Simulation summary

Mn3Al2Si3O12 (Ia-3d) was studied in optB86b-vdW (remark: in its own antiferromagnetic order), where its magnetization M equals 0.00 μ_B/atom. Na3Li(SO4)2·6H2O (R3c) was studied in vdW-DF3-opt2, where its formation energy equals -1.45 eV/atom. Within GGA-PBE, Sm-211 (BaSm2CuO5) (remark: of the electrons alone, at long wavelengths) is found to have an optical refractive index of 2.57 and a refractive index anisotropy (Δn) of 0.517. Within GGA-PBE, sillenite-type Bi12TiO20 is found to have a formation energy of -1.37 eV/atom. Within HISS, rock-salt TmAs (Fm-3m) (using the r²SCAN-relaxed structure) (remark: 4f levels left out) is found to have a calculated VBM–CBM gap of 0.00 eV. gamma-CsPbI3 was studied in vdW-DF2, where its atomic volume equals 51.9 Å^3/atom. In experiments on CsPbI3 (Pnma), the volume is 44.51 Å³/atom (295 K, diffraction). Within r²SCAN+D3, ferroelectric NaNO2 (remark: the highest polar mode's) is found to have a zone-centre transverse optical phonon frequency of 1370 cm⁻¹. HgF (I4/mmm) was studied in vdW-DF2, where its formation energy equals -1.22 eV/atom. When HgF (I4/mmm) is measured, the formation enthalpy is -246.2 kJ/mol (298 K).